Calculations on orthorhombic ordered Mg$_{0.25}$Zn$_{0.25}$Cd$_{0.5}$Te [#25] (2:2 superlattice) with DFT (PBEsol) yield a crystal density of 5.294 g cm⁻³, an average nearest-neighbor distance of 2.725 Å, a cell parameter a of 4.498 Å, a length of lattice vector b of 18.08 Å, a c of 6.364 Å and an avg. distance from Zn to its 4 NNs of 2.655 Å. With PBE+D3, we obtain for a sheet of InSe an electron affinity (EA) of 4.4 eV. With PBEsol+D3(BJ), we obtain for a sheet of Al2TeSe (two layers, parallel, Se over Al) (remark: doubtful) an electron affinity (EA) of 3.9 eV. With SevenNet-l3i5 (machine-learned potential), we obtain for tetragonal ordered MnCuCdAl$_{0.5}$In$_{0.5}$ [#99] (1:1 superlattice) a B$_{0}$ of 81 GPa. Calculations on monoclinic ordered KCl$_{0.5}$I$_{0.25}$Br$_{0.25}$ [#10] (1:1 superlattice) with DFT (PBE) yield a mean atomic volume of 37 Å³/atom. Calculations on monoclinic PdPtNi$_{2}$Ge$_{4}$ [#6] (2:2 superlattice) with PET-OMat-S (machine-learned potential) yield a heat of formation of -0.4 eV atom⁻¹. Calculations on an atomically thin sheet of Cr$_{2}$Se$_{2}$Te (double layer, interlayer rotation 180°, Te at the Cr top site) with r2SCAN+rVV10 (remark: doubtful) yield a work function of 5.6 eV. Calculations on monoclinic ordered Cd$_{0.75}$Zn$_{0.25}$S$_{0.5}$Se$_{0.5}$ [#6] with DFT (PBEsol) yield a cell parameter a of 6.775 Å, a length of lattice vector b of 4.098 Å, a c of 7.135 Å, a crystal density of 5.237 g cm⁻³, an average nearest-neighbor distance of 2.466 Å and a lattice parameter β (conventional cell) of 90.07 degrees. With DFT (PBEsol), we obtain for FePdNi2 [P4/mmm] a DOS near E$_{F}$ (about ±0.4 eV) of 0.903 states/eV per atom, a spin polarisation near the Fermi level of -60.67 % and a highest spin moment of any atom of 2.959 μ_B. Calculations on HgZnSeTe [P3m1] with PET-OMat-S+D3(BJ) (machine-learned potential) yield a mean atomic volume of 29 Å³/atom. Calculations on hexagonal TaInSe$_{2}$ [#187] with AM05 yield a heat of formation of -0.7 eV atom⁻¹. Calculations on a sheet of MoS2 (two layers, turned 180°, S over Mo) with hybrid DFT (HSE06) yield an IP of 5.9 eV. With DFT (PBE), we obtain for monoclinic HfSnO$_{4}$ [#14] a cell parameter a of 5.840 Å, a length of lattice vector b of 4.847 Å, a c of 5.826 Å, a crystal density of 7.862 g cm⁻³, an average nearest-neighbor distance of 2.086 Å and a lattice parameter β (conventional cell) of 112.3 degrees. Calculations on tetragonal ordered Sr$_{0.5}$Ca$_{0.5}$CoO$_{2}$ [#123] (2:2 superlattice) with DFT (PBE) yield a heat of formation of -1.8 eV atom⁻¹. Calculations on tetragonal ordered PbSnSeTe$_{0.5}$S$_{0.5}$ [#123] (2:2 superlattice) with SevenNet-l3i5 (machine-learned potential) yield a heat of formation of -0.4 eV atom⁻¹. Calculations on monoclinic ordered Mo$_{0.5}$W$_{0.5}$SSe$_{0.75}$Te$_{0.25}$ [#6] (1:1 superlattice) with GFN1-xTB (tight binding) (remark: doubtful: it relaxed to a cell whose proportions differ from the given one's by over 8%) yield a mean atomic volume of 18 Å³/atom. With rev-vdW-DF2, we obtain for monoclinic ordered GeS$_{0.25}$Se$_{0.25}$Te$_{0.5}$ [#6] a mean atomic volume of 25 Å³/atom. Calculations on orthorhombic MnPtTe$_{2}$ [#51] with DFT (r2SCAN) (remark: doubtful: it includes the strain energy of another functional's geometry) yield a heat of formation of -0.2 eV atom⁻¹. Calculations on orthorhombic MnFe$_{2}$Ni [#47] with DFT (PBE) yield a magnetization M of 2.2 Bohr magnetons per atom. Calculations on monoclinic Ag$_{2}$CuSn [#6] with DFT-LDA yield a DOS near E$_{F}$ (about ±0.4 eV) of 0.264 states/eV per atom. Experiment gives Ir (Fm-3m) a volume of 14.15 Å³/atom (diffraction). Calculations on fcc Ir [Fm-3m] with rSCAN yield a mean atomic volume of 14 Å³/atom. With GLLB-SC, we obtain for orthorhombic ordered In$_{0.5}$Ga$_{0.25}$Al$_{0.25}$P [#25] a hole effective mass m$_{h}$* harmonically averaged over directions of 0.267 m_e. With DFT (PBE), we obtain for rhombohedral ordered Al$_{0.5}$In$_{0.25}$Ga$_{0.25}$P$_{0.5}$As$_{0.5}$ [#160] (2:2 superlattice) a computed band gap of 0.8 eV. With DFT-LDA, we obtain for a sheet of ZrSSe a computed band gap of 0.5 eV.